DFT-r2SCAN predicts that LaScO₃ (lanthanum scandate) (R3c) (remark: without LO-TO splitting) has a highest Γ-point phonon frequency of 693 cm⁻¹.
DFT-r2SCAN gives CaSr₃B₈O₁₆ (P-1) (remark: without LO-TO splitting) a highest Γ-point phonon frequency of 1438 cm⁻¹.
DFT-r2SCAN gives TaOBr₃ (tantalum oxytribromide) (I4/mmm) (remark: without LO-TO splitting) a highest Γ-point phonon frequency of 897 cm⁻¹.
HSEsol predicts that CdZnP4 (P41) (remark: without LO-TO splitting) has a highest Γ-point phonon frequency of 495 cm⁻¹.
DFT-r2SCAN predicts that Lu₄B₆O₁₅ (R3) (remark: without LO-TO splitting) has a highest Γ-point phonon frequency of 1342 cm⁻¹.
r²SCAN+U predicts that NiBaRa₂O₄ (P4/nmm) (remark: without LO-TO splitting) has a highest Γ-point phonon frequency of 518 cm⁻¹.
DFT-r2SCAN gives TiHf₂O₆ (Pbcn) (remark: without LO-TO splitting) a highest Γ-point phonon frequency of 805 cm⁻¹.
DFT-r2SCAN gives Mo₄RhCr₃Cu₆O₂₄ (C2/c) (remark: without LO-TO splitting) a highest Γ-point phonon frequency of 762 cm⁻¹.
DFT-r2SCAN gives Nb₂TaCs₃O₆F₆ (Pc) (remark: without LO-TO splitting) a highest Γ-point phonon frequency of 937 cm⁻¹.
HSEsol gives Mg₃LaSb₃ (P6₃/mmc) (remark: without LO-TO splitting) a highest Γ-point phonon frequency of 313 cm⁻¹.
r²SCANh gives TaON (tantalum oxynitride) (Pca2₁) (remark: without LO-TO splitting) a highest Γ-point phonon frequency of 890 cm⁻¹. Experiment gives TaON (P21/c) a highest zone-centre phonon of 835 cm⁻¹ (powder, Raman at ambient conditions).
r²SCANh predicts that KBiI₃O₁₀H (P-1) (remark: without LO-TO splitting) has a highest Γ-point phonon frequency of 3816 cm⁻¹.